{"formula": "BaZrO3", "sg": "I4/mcm", "xc": "r²SCAN", "remark": "without LO-TO splitting", "highest Γ-point phonon frequency [cm^-1]": 799, "experimental value": "BaZrO3 (cubic perovskite, Pm-3m): highest zone-centre phonon 520 cm⁻¹ (ceramic, IR spectroscopy)"}